Computed values

## La12Ga3Al (space group P4/mmm)
PET-OMat-S (machine-learned potential) results
lowest optical phonon at the zone centre (negative if imaginary): 12.83 cm⁻¹

## VAu4 (space group C2/m), ε_biax = -0.8% in the (001) plane
PBEsol results
lattice constant a: 8.996 Å
lattice constant b: 3.943 Å
lattice constant c: 6.412 Å
density: 17.12 g/cm³
mean distance to the nearest neighbour: 2.787 Å
shortest distance from V to its first shell of neighbours: 2.798 Å

## Y8Te3 (space group C2/m), ε_biax = +2% in the (100) plane
r2SCAN results
longest distance from Y to its first shell of neighbours: 4.189 Å
strain normal to the (100) plane: -1.355 %

## TaNbMo2 (space group Pmmm), ε_biax = -3% in the (010) plane
PBEsol results
lowest optical phonon at the zone centre (negative if imaginary): 162.4 cm⁻¹

## Zr5In3 (space group Cmmm)
PBEsol results
volume: 21.5 Å³/atom

## Cu2CoAl2 (space group I4/mmm)
r2SCAN results
net magnetic moment: 0.31 μB/atom

## TaIr2Co (space group Amm2)
MACE-MPA-0 (machine-learned potential) results
bulk modulus: 319 GPa

## ε-Fe3Ge, UUDD spin arrangement
r2SCAN results
density of states within about 0.4 eV of the Fermi level: 0.683 states/eV per atom
largest spin moment on one atom: 2.631 μB
measured: Fe3Ge (hexagonal kagome, Mn3Sn type, P63/mmc): ordered moment = 2 μB (for Fe)

## LiNCO (space group R3m)
DD-RSH-CAM results
computed smallest direct gap: 9.005 eV

## MgY2Te4 (space group R-3m)
optB88-vdW results
hole mass (harmonic mean over directions): 0.607 m_e

## LiBa4Bi3O12 (space group Im-3m)
PBEsol results
volume: 15.2 Å³/atom

## CoNiAgCu (space group Pmm2), uniaxial strain ε = -1% along [001]
PBEsol results
lattice constant a: 2.583 Å
lattice constant b: 4.299 Å
lattice constant c: 4.415 Å
density: 9.790 g/cm³
mean distance to the nearest neighbour: 2.504 Å
shortest distance from Cu to its first shell of neighbours: 2.555 Å

## Pt5Se9Te (space group Cm), uniaxial strain ε = -2.4% along [001]
r²SCAN+D3(BJ) results
density of states within about 0.4 eV of the Fermi level: 0.252 states/eV per atom
energy relative to the unstrained cell: 2.542 meV/atom
uniaxial stress, positive in tension: -1.558 GPa

## Bi2Si3O9 (space group P63/m)
HSE06+D3 results
lattice constant a: 6.834 Å
lattice constant c: 9.512 Å
density: 5.579 g/cm³
mean distance to the nearest neighbour: 1.690 Å

## MgAu2In (space group Fm-3m)
HSE06 results
volume: 18.7 Å³/atom

## FeAg7 (space group I4/mmm)
r2SCAN results
largest spin moment on one atom: 3.153 μB